According to DFT-LDA, the (110) surface of HfW2CrN2 (space group P4mm) (6.4 Å film) (remark: doubtful) has a γ_surf of 2.5 J/m2. According to DFT (PBE), a (001) slab of monoclinic PdSeS (space group P2_1/c, No. 14) (8.4 Å film) has a theoretical VBM–CBM gap of 0.0 eV. When bulk PdSeS (alloy, Pbca) is measured, the band gap is 0.65 eV. According to r2SCAN+D3(BJ), a neutral vacancy on the O sublattice (V_O) (site 4 of 6) in monoclinic MgSnO2 (space group Pm, No. 6) (24-atom cell, from the pure elements) has an E_form of 6.5 eV. At the DFT-LDA level, trigonal WMoN2 (space group P3m1, No. 156) shows a frequency of the lowest Γ-point optical mode (negative values denote imaginary frequencies) of 94.69 cm^-1. At the revPBE level, fcc Pd shows an electronic DOS in a window of about ±0.2 eV centered on the Fermi energy of 2.236 states/eV per atom and an average Fermi velocity of 2.798 10⁵ m/s. According to DFT (PBE), orthorhombic TiNbMo2 (space group Imm2, No. 44) (remark: without LO-TO splitting) has a highest Γ-point phonon frequency of 256 cm^-1. According to r2SCAN meta-GGA, a neutral vacancy on the P sublattice (V_P) in orthorhombic AlB3P2Sb2 (space group Cmm2, No. 35) (32-atom cell) has an electronic DOS in a window of about ±0.4 eV centered on the Fermi energy of 0.132 states/eV per atom. At the r2SCAN+D3(BJ) level, a nanosheet of monoclinic InSe (2 layers) shows an ionization potential of 5.6 eV.